DFT results

When AgH$_{4}$WNS$_{4}$ (#82) is calculated with r2SCAN+D3(BJ), the theoretical minimum direct band gap is 2.140 eV. When In$_{3}$B$_{2}$As$_{5}$ (#44) ((100) in-plane biaxial strain of -1.5%) is calculated with r2SCAN meta-GGA, the cell volume per atom is 21 Å³ per atom. We ran HSE06 hybrid DFT on Rb$_{2}$SrF$_{2}$I$_{2}$ (#139) and found that its theoretical energy gap is 5.1 eV. We ran HSE06 hybrid DFT on La$_{2}$AuCdSi$_{2}$ (#187) (remark: doubtful: it includes the strain energy of another functional's geometry) and found that its formation energy is -0.7 eV per atom. When wolframite InNbO$_{4}$ is calculated with LAK, the theoretical energy gap is 3.7 eV. We ran Stillinger-Weber (force field) on ordered Cd$_{0.6}$Hg$_{0.4}$Se (#44) and found that its cell volume per atom is 28 Å³ per atom. We ran DFT (PBEsol) on ZrTeSe (#1) and found that its density of states within about 0.4 eV of the Fermi energy is 0.340 states/eV per atom. We ran DFT (PBEsol) on K$_{3}$AsS$_{4}$ (#217) and found that its hole effective mass m$_{h}$* harmonically averaged over directions is 1.437 m0, its single-crystal elastic constant C11 is 40.15 GPa, its single-crystal elastic constant C12 is 6.10 GPa and its single-crystal elastic constant C44 is -3.42 GPa. We ran MACE-MPA-0 (machine-learned potential) on MgNiO$_{2}$ (#123) and found that its elastic-constant Debye temperature T$_{D}$ is 723.5 K. We ran SOGGA on BeHg$_{4}$Se$_{5}$ (#82) and found that its cell volume per atom is 26 Å³ per atom. When C$_{14}$H$_{14}$N$_{4}$O$_{4}$ (#2) ((001) in-plane biaxial strain of -1.5%) is calculated with r2SCAN+rVV10, the strain energy per atom is 0.237 meV/atom and the avg. in-plane stress (+ = tension) is -0.333 GPa. When MnFe$_{2}$Co$_{4}$Pd$_{2}$ (#156) is calculated with MS0 (remark: doubtful: it includes the strain energy of another functional's geometry), the formation energy is 0.0 eV per atom. We ran HSE06 hybrid DFT on TiAu$_{2}$Ag$_{6}$ (#12) and found that its theoretical energy gap is 0.0 eV. We ran SCAN0 on Cu$_{2}$Bi$_{2}$ZrO$_{4}$Se$_{2}$ (#139) and found that its theoretical energy gap is 2.1 eV. We ran DFT (PBEsol) on ScAl$_{2}$B$_{6}$ (#191) and found that its cell volume per atom is 9 Å³ per atom. We ran BEEF-vdW on Y$_{4}$Sb$_{3}$Te (#25) and found that its cell volume per atom is 31 Å³ per atom. When Fe$_{7}$Co (#47) (with the lattice vectors of Fe$_{7}$Pt) is calculated with HSE06 hybrid DFT, the density of states within about 0.2 eV of the Fermi energy is 0.438 states/eV per atom, the spin polarisation of the electronic states near the Fermi level is -53.28 % and the largest local magnetic moment (spin contribution) is 3.126 μB. We ran r2SCAN meta-GGA on ordered HgBeSe$_{0.5}$Te$_{1.5}$ (#156) and found that its formation energy is -0.3 eV per atom. In experiments on CO2 (Pa-3), the volume is 14.82 Å³/atom (150 K, diffraction). We ran rVV10 on dry ice (CO$_{2}$) and found that its cell volume per atom is 14 Å³ per atom. When RbKCl2F12 (R-3) (-1% biaxial strain in the (11-20) plane) is calculated with HSE06 hybrid DFT, the unit-cell parameter c is 14.66 Å, the mass per unit volume is 2.848 g/cm^3, the average nearest-neighbour interatomic distance is 1.917 Å, the shortest F–neighbor distance in the first coordination shell is 1.766 Å and the first-shell F bond distance (max.) is 1.777 Å. We ran HSE06 hybrid DFT on In$_{3}$Ga$_{4}$P$_{4}$As$_{3}$ (#160) and found that its formation energy is -0.4 eV per atom. When NbAg$_{2}$ (#71) is calculated with DFT (PBEsol), the theoretical energy gap is 0.0 eV. When FeIn2S4 (I-4) is calculated with HSE06 hybrid DFT, the formation energy is -0.7 eV per atom. When Pd$_{5}$Ge (#67) is calculated with vdW-DF3-opt1, the cell volume per atom is 15 Å³ per atom.